Compound  Space group  System  Theory  Remark  V/N [Å^3/atom]  experiment
NaLaMn2O6  P4/mmm  -0.8% uniaxial strain along [110]  DFT (PBEsol)  not the ground state  10.6  -
aluminum antimonide  -  -  PW91  -  30.2  volume 28.86 Å³/atom (diffraction)
GeSn  Fm-3m, no. 225  -  DFT (PBEsol)  -  23.9  -
CoGe2Pd  P21, no. 4  -  DFT (PBEsol)  -  13.8  -